Simulation summary

[r²SCAN] Pb2HfNbO6 [P4/mmm] (remark: doubtful): density of states within about 0.2 eV of the Fermi level = 0.424 states/eV per atom
[r²SCAN] Lu2Pt5Si2 [P4/mmm]: density of states within about 0.2 eV of the Fermi level = 0.321 states/eV per atom, shear modulus (Hill average) = 65.12 GPa, Young's modulus (Hill average) = 174.4 GPa, elastic constant C11 = 244.7 GPa, elastic constant C12 = 123.9 GPa, elastic constant C13 = 153.8 GPa
[r2SCAN+rVV10] PbHgSe2 [Amm2], at 4 GPa: density of states within about 0.2 eV of the Fermi level = 0.239 states/eV per atom, mean Fermi velocity = 5.140 10⁵ m/s
[r²SCAN] ZnGa3 [P4/mmm]: density of states within about 0.2 eV of the Fermi level = 0.370 states/eV per atom, mean Fermi velocity = 12.64 10⁵ m/s
[GGA-PBEsol] CoPtMn2 [I-4m2] (remark: doubtful: it relaxed to a cell whose proportions differ from the given one's by over 8%): density of states within about 0.2 eV of the Fermi level = 1.022 states/eV per atom, mean Fermi velocity = 2.176 10⁵ m/s, spin polarisation near the Fermi level = -22.94 %, largest spin moment on one atom = 2.756 μB
[r²SCAN] RhPt8 [I4/mmm], +1.5% [001] uniaxial strain, lateral dimensions fixed: density of states within about 0.2 eV of the Fermi level = 1.853 states/eV per atom, energy relative to the unstrained cell = 3.698 meV/atom, uniaxial stress, positive in tension = 4.898 GPa
[HSE06] Co3Rh5 [P4/mmm], with the lattice vectors of Co3Pd5: density of states within about 0.2 eV of the Fermi level = 0.539 states/eV per atom, spin polarisation near the Fermi level = -49.78 %, largest spin moment on one atom = 2.319 μB
[r²SCAN] Ga3Al2N4P [R3m], +2.4% uniaxial strain parallel to [0001]: density of states within about 0.2 eV of the Fermi level = 0.062 states/eV per atom, energy relative to the unstrained cell = 7.021 meV/atom, uniaxial stress, positive in tension = 7.758 GPa
[r2SCAN+SOC] Ca6Cd2N [Fm-3m], +0.5% biaxial strain in the (111) plane: density of states within about 0.2 eV of the Fermi level = 0.714 states/eV per atom
[vdW-DF2] ordered Na0.5Li0.5RuSe3 [C2]: density of states within about 0.2 eV of the Fermi level = 0.297 states/eV per atom
[LDA] W2VS5Te [P3m1]: density of states within about 0.2 eV of the Fermi level = 0.337 states/eV per atom, spin polarisation near the Fermi level = -20.39 %, largest spin moment on one atom = 0.364 μB
[HSE06] MgYCu4 [F-43m]: density of states within about 0.2 eV of the Fermi level = 0.327 states/eV per atom
[SOGGA] Ti4IrNi3 [R-3m], ε_biax = -0.8% in the (0001) plane: density of states within about 0.2 eV of the Fermi level = 1.183 states/eV per atom, energy relative to the unstrained cell = 1.642 meV/atom, mean in-plane stress, positive in tension = -2.301 GPa
[WC] ordered Ti2PtSi1.5Ge0.5 [Amm2]: density of states within about 0.2 eV of the Fermi level = 0.630 states/eV per atom
[MS-B86bl] Ge2Cd2SeTe3 [P3m1], on the lattice of Ge2Zn2SeTe3: density of states within about 0.2 eV of the Fermi level = 0.273 states/eV per atom
[HSE06] Pd2Se3 [R-3m], pressure: 1 GPa: density of states within about 0.2 eV of the Fermi level = 0.431 states/eV per atom
[MS2] V6CrRu [Cmmm]: density of states within about 0.2 eV of the Fermi level = 1.089 states/eV per atom
[LDA] CrMnNi6 [P4/mmm]: density of states within about 0.2 eV of the Fermi level = 1.014 states/eV per atom, spin polarisation near the Fermi level = 48.31 %, largest spin moment on one atom = 3.015 μB
[PBEsol+D3] white tin (Sn), +2.4% uniaxial strain parallel to [001]: density of states within about 0.2 eV of the Fermi level = 0.487 states/eV per atom, mean Fermi velocity = 12.17 10⁵ m/s
[GGA-PBEsol] ordered PbGe0.75Sn0.25 [Amm2], pressure: 1 GPa: density of states within about 0.2 eV of the Fermi level = 0.206 states/eV per atom
[HISS] Dy2CuGa [P4/mmm], -0.75% uniaxial strain along [001] (remark: not the ground state): density of states within about 0.2 eV of the Fermi level = 0.470 states/eV per atom, spin polarisation near the Fermi level = 10.60 %, largest spin moment on one atom = 5.080 μB
[HSE06] RuCu3Al3 [R3m], +2% uniaxial strain along [11-20]: density of states within about 0.2 eV of the Fermi level = 0.365 states/eV per atom, energy relative to the unstrained cell = 1.883 meV/atom, uniaxial stress, positive in tension = 1.835 GPa
[GGA-PBEsol] Co5Ni3Mn2 [Amm2]: density of states within about 0.2 eV of the Fermi level = 1.377 states/eV per atom, spin polarisation near the Fermi level = 1.46 %, largest spin moment on one atom = 1.371 μB
[LDA] MnPd2In [Fm-3m], ε_biax = +2% in the (001) plane: density of states within about 0.2 eV of the Fermi level = 0.533 states/eV per atom, mean Fermi velocity = 5.888 10⁵ m/s, spin polarisation near the Fermi level = -29.83 %, largest spin moment on one atom = 3.610 μB, magnetocrystalline anisotropy (positive for an easy axis) = 0.040 meV/atom, magnetocrystalline anisotropy per volume (positive for an easy axis) = 0.423 MJ/m³ [experiment: unstrained MnPd2In (Fm-3m): ordered moment = 4.3 μB (powder, for Mn, neutron diffraction)]
[LDA] Ru3Ir2Si5 [C2/m]: density of states within about 0.2 eV of the Fermi level = 0.199 states/eV per atom
[HSEsol] Y2Zn2Pb [P4/mbm] (remark: doubtful): density of states within about 0.2 eV of the Fermi level = 0.305 states/eV per atom
[r²SCAN] AuInOSe [P4mm]: density of states within about 0.2 eV of the Fermi level = 0.319 states/eV per atom
[r²SCAN] FeCo3Pt [P2_1/m]: density of states within about 0.2 eV of the Fermi level = 0.723 states/eV per atom, spin polarisation near the Fermi level = -59.49 %, largest spin moment on one atom = 3.109 μB
[r²SCAN] Ti2Nb2MoNi [P4mm]: density of states within about 0.2 eV of the Fermi level = 1.010 states/eV per atom
[MS-B86bl] Ti4GeC2P [P-6m2], +1% uniaxial strain along [11-20], other dimensions held: density of states within about 0.2 eV of the Fermi level = 0.378 states/eV per atom
[TASK] In3GaP4 [R-3m] (remark: doubtful): density of states within about 0.2 eV of the Fermi level = 0.435 states/eV per atom
[LDA] MnP-type ZrTe, +4.5% [010]/[001] shear strain: density of states within about 0.2 eV of the Fermi level = 0.445 states/eV per atom